Q: What does r²SCAN give for Ca5ZnO6 (P-6m2) (-1.5% biaxial strain in the (0001) plane)?
A: The volume is 15.4 Å³/atom.

Q: What does GGA-PBEsol give for Ag2As2S3Te3 (Cm)?
A: The volume is 24.7 Å³/atom.

Q: What does PET-OMat-S (machine-learned potential) give for orthorhombic InGaAsBi (Pmm2)?
A: The volume is 31.6 Å³/atom.

Q: What does MACE-MPA-0 (machine-learned potential) give for monoclinic CuCdZn2O4 (Pm)?
A: The volume is 13.3 Å³/atom.

Task: estimate the PBE+D3(BJ) result for orthorhombic Mg7SSe6 (Imm2).
Answer: volume 25.9 Å³/atom

Q: What does PET-MAD-S 1.6 (machine-learned potential) give for Hf3PtS8 (R-3m)?
A: The volume is 22.3 Å³/atom.

Task: estimate the GGA-PBE result for ScF3 (Pm-3m).
Answer: volume 16.8 Å³/atom
In experiments on it, the volume is 16.15 Å³/atom (300 K, diffraction).

Task: estimate the r2SCAN+rVV10 result for wurtzite InSb.
Answer: volume 34.8 Å³/atom
In experiments on InSb (F-43m), the volume is 33.85 Å³/atom (diffraction).